Calculations on BaCu₁₄O₈ (space group P3₁21, trigonal) with r²SCAN+U yield a magnetic moment per atom of 0.00 μB per atom.
With r²SCAN, we obtain for ScTa₃S₆ (space group P6₃22, hexagonal) (temperature: 300) a lattice thermal conductivity κL in the c direction at 300 K from the phonon BTE with the r2SCAN functional of 8.43 W/mK.
Calculations on RaBaSrPbTe4 (space group Pmma) with r²SCAN+rVV10 yield a volume per atom of 40.3 Å³ per atom.
Calculations on Ge₇Se₈ (space group Amm2, orthorhombic) with r²SCAN with independent particles and HSE06's gap, at long wavelengths yield an independent-particle birefringence Δn in the long-wavelength limit of 0.328 and a zero-frequency IPA refractive index n(0) of 2.99.
With r²SCAN+D4, we obtain for TmY₂O₃BrCl₂ (space group P3̄m1, trigonal) a calculated density of 5.13 g/cm^3 and a signed distance to the hull of all other phases (positive above) of 9 meV atom⁻¹.
With HSEsol, of the electrons alone, at long wavelengths, we obtain for BaPbHf₂S₆ (space group Pmn2₁, orthorhombic) an optical birefringence of 0.023 and a n of 2.906.
With r²SCAN+U, with HSE06's ε∞, we obtain for SrLaGd₂Cu₂TaO₁₀ (space group P1̄, triclinic) a wavenumber of the highest vibrational mode at the Brillouin zone center with TO–LO splitting of 877 cm^-1 and a largest principal refractive index of 2.20.
With r²SCAN+U, we obtain for CsTlCu2O2 (space group Pmn21) a calculated E_gap of 1.39 eV.
With r²SCAN+rVV10, we obtain for the (122) ordered InAs₀.₇₅P₀.₂₅ surface (space group Pmm2, orthorhombic) a γ_surf of 0.73 J/m².
Calculations on Sc₃S₄ (space group I4̄3d, cubic) with r²SCAN yield a volume per atom of 17.9 Å³ per atom.
Calculations on SrZnTe₂ (space group I4̄2d, tetragonal) with HSE06+D3 yield a magnetic moment per atom of 0.00 μB per atom.
With HSE06, of the electrons alone, at long wavelengths, we obtain for TiWO₅ (space group P1̄, triclinic) an optical birefringence of 0.199 and a n of 2.310.
With r²SCAN, we obtain for MoNCl (space group P2₁/m, monoclinic) a calculated density of 4.84 g/cm^3, a cohesive energy (E_coh) of 4.65 eV atom⁻¹ and a DOS(EF) of 0.18 per eV per atom.
With rev-vdW-DF2, we obtain for NaGaGe3 (space group Pnma) a volume per atom of 21.7 Å³ per atom.
Calculations on CuNb₃O₈ (space group P1̄, triclinic) (temperature: 300) with r²SCAN yield a lattice thermal conductivity κL in the c direction at 300 K from the phonon BTE with the r2SCAN functional of 2.78 W/mK.
With HSE06, we obtain for BeB₂O₄ (space group I4̄, tetragonal) a calculated smallest direct band-gap energy Eg,dir of 9.00 eV.
With r²SCAN, we obtain for NiBe₃ (space group Immm, orthorhombic) a modulus of elasticity in shear of 104 GPa and a Young's modulus (Y) of 257 GPa.
Calculations on BaTeF6 (space group P-1) with r²SCAN+rVV10 yield a compression modulus of 45 GPa.
Calculations on vanadium(IV) oxide sulfate (VO(SO₄)) (space group C2, monoclinic) with r²SCAN+U (remark: the magnetic order is undecided) yield a magnetic moment per atom of 0.14 μB per atom.
Measurements on LuBO3 (R-3c) find a volume of 11.31 Å³/atom (diffraction). With a learned potential, at 300 K with vibrations, on a structure that the potential relaxed and DFT didn't, we obtain for lutetium borate (LuBO₃) (space group C2/c, monoclinic) a MLIP atomic volume at 300 K with phonon contributions of 10.46 Å³ per atom.
Calculations on Zr₆Ta₂O₁₇ (space group Ima2, orthorhombic) (temperature: 300) with Boltzmann equation in r²SCAN yield an average frequency-normalised phonon broadening at 300 K at the r2SCAN level of 1.9 % and a wave-like tunneling fraction of the lattice thermal conductivity at 300 K calculated with r2SCAN of 22 %.
Calculations on PdAlGe (space group F-43m) with r²SCAN yield a calculated density of 6.62 g/cm^3, a cohesive energy (E_coh) of 4.31 eV atom⁻¹ and a DOS(EF) of 0.354 per eV per atom.
With r²SCAN, we obtain for CdSc₄InO₈ (space group F4̄3m, cubic) a magnetic moment per atom of 0.00 μB per atom.
With r²SCAN, we obtain for Nb₃O (space group R3̄c, rhombohedral) a heat of formation of -0.97 eV atom⁻¹.